Calculated properties

Task: estimate the LDA result for AlBAs2 (R3m) (+1% biaxial strain in the (0001) plane).
Answer: V/N 18 Å³ per atom

Q: What does r²SCAN+D3(BJ) give for monoclinic ordered MgNbI0.5Br3.5 (Cm, no. 8)?
A: The V/N is 27 Å³ per atom.

Q: What does SevenNet-l3i5+D3(BJ) (machine-learned potential) give for rhombohedral Ba2LaSbO6 (R-3, no. 148)?
A: The V/N is 16 Å³ per atom.

Task: estimate the r²SCAN result for rhombohedral Co2Ag3 (R-3m, no. 166).
Answer: V/N 15 Å³ per atom

Task: estimate the HSE06 result for AuSnSb (F-43m).
Answer: V/N 26 Å³ per atom

Q: What does r²SCAN+D3(BJ) give for triclinic I8BrCl3 (P1, no. 1)?
A: The V/N is 40 Å³ per atom.

Task: estimate the PBEsol result for tetragonal ordered Cd0.4Hg0.4Zn0.2S (I-4m2, no. 119) (-0.5% biaxial strain in the (001) plane).
Answer: V/N 24 Å³ per atom

Task: estimate the PBEsol+U result for rutile SnO2.
Answer: V/N 12 Å³ per atom
Experiment gives it a volume of 11.92 Å³/atom (diffraction).

Task: estimate the r²SCAN result for rhombohedral ScF3 (R-3c, no. 167).
Answer: V/N 16 Å³ per atom
Experimentally, ScF3 (Pm-3m) has a volume of 16.15 Å³/atom (300 K, diffraction).

Task: estimate the MACE-MPA-0 (machine-learned potential) result for orthorhombic Y3Lu3Al2O2 (Fmmm, no. 69).
Answer: V/N 21 Å³ per atom

Q: What does LDA give for tetragonal Si5CGe4 (I-4m2, no. 119)?
A: The V/N is 18 Å³ per atom.

Q: What does r²SCAN give for tetragonal Sr4BiTe2Br (I4/mmm, no. 139)?
A: The V/N is 38 Å³ per atom.